First-principles data

r2SCAN predicts that the (11-20) ordered Zr0.75Ti0.25As surface in P3m1, no. 156 (7.5 Å film) has a surface energy of 1.47 J/m².
PBEsol gives the (110) ordered Ga0.5Al0.5Sb surface in I-42d, no. 122 (8.7 Å film) an ionization energy of 4.71 eV.
HSE06 predicts that a neutral Ti-site vacancy (next to 4 Mo, 4 Pt and 6 Ti) in PtMo2Ti3 in P4/mmm, no. 123 (24-atom cell) has a density of states within about 0.4 eV of the Fermi level of 0.820 states/eV per atom.
PBEsol predicts that neutral B on the N site in Sr4NaB3N6 in Im-3m, no. 229 (28-atom cell) has a net spin moment of the cell of 2 μB and a largest spin moment on one atom of 0.315 μB.
PBEsol predicts that neutral Na on the Ba site (site 1 of 2) in Ru2Ba3NaO9 in P-3m1, no. 164 (30-atom cell) has a density of states within about 0.4 eV of the Fermi level of 0.575 states/eV per atom.
MS-B86bl predicts that Co2YSi2 in I4/mmm, no. 139 has a density of states within about 0.2 eV of the Fermi level of 0.420 states/eV per atom.
LDA gives ordered Ga0.25Al0.75N in Cc, no. 9 a calculated widest gap near the Fermi level of 3.217 eV and a calculated gap between filled and empty levels of 3.217 eV. Experimentally, Ga0.25Al0.75N (alloy, wurtzite, P63mc) has a band gap of 5.25 eV (film, 300 K, deep-UV photoluminescence).
WC gives an In dopant on a Cd site (site 3 of 3) in ordered Mg0.125Cd0.875Te in I-42m, no. 121 (1 in 14) (remark: doubtful: it includes the strain energy of another functional's geometry) a substitution energy of 0.55 eV.
PET-MAD-S 1.6 (machine-learned potential) predicts that Al6PAs3Sb2 in Pm, no. 6 has a shear modulus (Hill average) of 36.02 GPa, a Young's modulus (Hill average) of 90.56 GPa, a Poisson's ratio (Hill average) of 0.257 and a Vickers hardness (empirical estimate) of 5.440 GPa.
r2SCAN+D4 gives a freestanding sheet of MgTe in R-3m, no. 166 (3 layers) an electron affinity of 3.06 eV.
PET-OMat-S (machine-learned potential) gives Sn2CdAg2Au4 in Cm, no. 8 a volume of 20.5 Å³ per atom.
LDA gives the (11-20) GaB2P2Sb surface in P3m1, no. 156 (7.2 Å film) an ionization energy of 5.13 eV.